| Compound | Symmetry | observed | Functional | Cell volume per atom [Å^3/atom] |
|---|---|---|---|---|
| C14 TiMn2 | - | volume = 13.27 Å³/atom (diffraction) | vdW-DF2 | 13 |
| In(OH)3 | R-3 | - | r2SCAN | 9 |
| orthorhombic BaCO3 | Pnma | volume = 15.23 Å³/atom (diffraction) | r2SCAN | 15 |
| Ba(IO3)2·H2O | C2/c | volume = 14.91 Å³/atom (diffraction) | r2SCAN+D3 | 15 |
| Tl2S | R3 | volume = 28.71 Å³/atom (diffraction) | PBE0 | 32 |
| GdAgGe | P-62m | volume = 20.92 Å³/atom (diffraction) | revPBE+D3 | 20 |
| CdI2-type MnI2 | - | - | HSEsol | 34 |
| fct FePt | - | volume = 13.80 Å³/atom (diffraction) | PET-OMATPES (a learned potential that was trained on r2SCAN), at its own relaxed structure and not DFT's | 14 |